According to DFT-PBEsol, Al3CuNi2 [P4mm] (+2.4% uniaxial strain along [001]) has a volume of 12.5 Å³/atom.

At the rigid-ion Morse (force field) level, SrBaTi2O6 [Fm-3m] shows a volume of 12.5 Å³/atom.

According to DFT-PBE, CdS4Se2Zn5 [P3m1] (-0.8% uniaxial strain along [1-100]) has a volume of 22.2 Å³/atom.

Experimentally, unstrained SiC (P3m1) has a volume of 10.35 Å³/atom (diffraction). According to PET-OMat-S (machine-learned potential), 14H-SiC [P3m1] (+1.6% uniaxial strain along [1-100]) has a volume of 10.6 Å³/atom.

At the DFT-PBEsol level, O6PbSrTi2 [P4/mmm] shows a volume of 11.9 Å³/atom.

According to PET-OMat-S (machine-learned potential), ordered Sc0.5In0.5N [R-3m] (+1% biaxial strain in the (11-20) plane) has a volume of 12.5 Å³/atom.

According to DFT-r2SCAN, LaLuO3 [C2/m] has a volume of 14.7 Å³/atom.

At the PET-OMat-S (machine-learned potential) level, Cs2AuInBr6 [Fm-3m] (at 0.5 GPa) shows a volume of 34.4 Å³/atom.